{"compound": "CaGa2P2", "space_group": "P63/mmc", "system": "+2.4% biaxial strain in the (0001) plane", "method": "CHGNet 0.3.0 (machine-learned potential)", "volume [Å³ per atom]": 21.6}
{"compound": "monoclinic gallium aluminum nitride (GaAlN2)", "space_group": "Cm, no. 8", "system": "-1.2% biaxial strain in the (100) plane", "method": "GGA-PBE", "volume [Å³ per atom]": 11.0}
{"compound": "L10 iron platinum", "space_group": "P4/mmm, no. 123", "method": "GGA-PBEsol", "volume [Å³ per atom]": 13.5, "expt.": "volume 13.70 Å³/atom (diffraction)"}
{"compound": "hexagonal chromium vanadium sulfide (CrVS4)", "space_group": "P-6m2, no. 187", "method": "DFT-LDA", "remark": "doubtful", "volume [Å³ per atom]": 15.3}